First-principles data

r2SCAN meta-GGA gives Ca2In4O7N (P1, triclinic) (middle pair) a net spin magnetic moment per cell of 2 Bohr magnetons and a maximum spin magnetic moment on a single atom of 0.519 Bohr magnetons. DFT-LDA predicts that the (010) surface plane of K2AuAgO4 (Amm2, orthorhombic) (6.4 Å slab) (remark: doubtful: the gap is so narrow that the bands may be crossed or inverted) has a theoretical smallest direct gap of 0.485 eV. r2SCAN meta-GGA predicts that the (11-20) surface plane of SrMgAu2Zn2 (P-3m1, trigonal) (9.0 Å slab) has a mean nearest-neighbor separation of 2.728 Å, a slab thickness d between the centres of the outermost atoms of 6.829 Å and a minimum interatomic distance of 2.534 Å. HSEsol predicts that CdZn4S5 (Imm2) has a theoretical smallest direct gap of 2.751 eV. Measurements on CdZn4S5 (alloy, F-43m) find a band gap of 3.25 eV (film, 190 nm, optical absorption). MACE-MPA-0 (machine-learned potential) gives Mg4In3Al (P4/mmm) an average volume per atom of 22.5 Å^3/atom. PBEsol+D3(BJ) gives an ultrathin sheet of In2Sb4Se4Te5 (Cm, monoclinic) (1-layer slab) a theoretical smallest direct gap of 0.549 eV. r2SCAN meta-GGA gives LaIn2BiSe4 (P2/m, monoclinic) a Voigt–Reuss–Hill shear modulus of 18.62 GPa, a modulus of elasticity (Hill average) of 47.82 GPa, a Poisson's ratio (Voigt–Reuss–Hill average) of 0.284, a polycrystalline longitudinal sound velocity of 3.192 km/s, a polycrystalline shear wave velocity of 1.752 km/s and a Debye temperature from elastic wave velocities of 186.0 K. OFR2 predicts that CdMo11Ir4 (I4_1/amd, tetragonal) (large pair separation) has a D(E) averaged from about 0.4 eV below to about 0.4 eV above EF of 1.067 states/eV per atom. DFT (PBEsol) predicts that Pt substituting for Au (3-fold site) in Sr3Au4Al2 (C2/m) (1 in 12) has a substitution energy E_sub of -0.51 eV. HSE06 hybrid DFT predicts that the (010) surface of Hf2CoSi2 (C2/m) (5.8 Å film) (remark: doubtful: it includes the strain energy of another functional's geometry) has a surface energy of 2.70 J/m^2. DFT (PBEsol) predicts that a Ga-on-In substitution (Ga(In)) in Cs2InCl5 (I4mm, tetragonal) (sublattice concentration 1/4) has a theoretical largest gap near EF of 3.424 eV and a theoretical HOMO-LUMO gap of 3.424 eV. r2SCAN meta-GGA gives a neutral Co vacancy (next to 4 Co, 4 Ru and 4 W) in TiWRu3Co3 (P4mm) (32-atom cell) a D(E) averaged from about 0.4 eV below to about 0.4 eV above EF of 1.062 states/eV per atom. HSE06 hybrid DFT gives the (010) surface plane of Nb11Mo (Cmmm, orthorhombic) (6.9 Å slab) a theoretical bandgap energy of 0.00 eV. vdW-DF predicts that a Lu-on-Ti substitution (Lu(Ti)) in antiferrodistortive SrTiO3 (sublattice concentration 1/8) (remark: doubtful) has a net spin magnetic moment per cell of 0.467 Bohr magnetons and a maximum spin magnetic moment on a single atom of 0.028 Bohr magnetons. HSE06 hybrid DFT gives a neutral Ga-on-Sn antisite (Ga(Sn)) in Ti6GaSn2 (P31m, trigonal) (27-atom simulation cell) a D(E) averaged from about 0.4 eV below to about 0.4 eV above EF of 0.630 states/eV per atom. r²SCAN+D3(BJ) predicts that Ti substituting for Zr in Hf2Zr2VS10 (C2/m) (1 in 4) has an a of 21.86 Å, a length of lattice vector b of 3.570 Å, a c-axis length of 8.446 Å, a mean distance between the dopant and its 6 nearest neighbours of 2.441 Å and a relative variation of the volume per atom of -1.819 %.